* wurtzite CdS, uniaxial strain ∥ [0001]: +2%: B3PW91 calculated Eg^dir 2.445 eV [experiment: unstrained CdS (P63mc): band gap = 2.58 eV (at 1.3 K)]
* hexagonal KIrTe2 (potassium iridium telluride) (space group No. 194): DSH calculated Eg^dir 1.633 eV
* rhombohedral Al7P2As5 (space group No. 160): HISS calculated Eg^dir 3.386 eV
* Ge4SSeTe2 (space group Pm): LDA calculated Eg^dir 0.832 eV
* BaSrMgMoO6 (space group F-43m), at 15 GPa: DD-r2SCANH calculated Eg^dir 4.368 eV
* orthorhombic Ca4MgTe5 (calcium magnesium telluride) (space group No. 71), under biaxial strain of -1% in the (001) plane: HISS calculated Eg^dir 2.939 eV
* KNaTa2O6 (space group Fm-3m), -4.5% biaxial strain in the (001) plane, other dimensions held: HSE calculated Eg^dir 3.817 eV, strain energy Es 105.7 meV/atom, direction-averaged in-plane stress σip (positive for tension) -33.65 GPa
* rhombohedral ordered In0.2Ga0.8P0.2As0.8 (space group No. 160): r2SCAN+D4 calculated Eg^dir 0.608 eV
* trigonal Hf2CN4 (space group No. 164): HSE calculated Eg^dir 3.864 eV
* hexagonal RbLiS (rubidium lithium sulfide) (space group No. 187), using the RbLiSe cell parameters: revPBE0 calculated Eg^dir 4.082 eV
* LiBaP (space group P-6m2): r²SCAN calculated Eg^dir 1.037 eV
* CaTe (space group Pmmn): r²SCAN calculated Eg^dir 3.277 eV
* monoclinic ScSbSeTe2 (space group No. 12): M05-2X calculated Eg^dir 3.683 eV
* RbTlPdF3Br (space group Pm), -1% biaxial strain in the (001) plane: GW (G₀W₀@HSE06) calculated Eg^dir 4.798 eV
* thortveitite-type In2Ge2O7 (space group C2/m), +1.5% biaxial strain in the (001) plane, other dimensions held: GAM calculated Eg^dir 1.620 eV [experiment: unstrained In2Ge2O7 (C2/m): band gap = 4.43 eV]
* monoclinic Pb2Ti3O8 (lead titanium oxide) (space group No. 12), +1.5% equibiaxial strain in (010), other strain components zero: HSE calculated Eg^dir 3.170 eV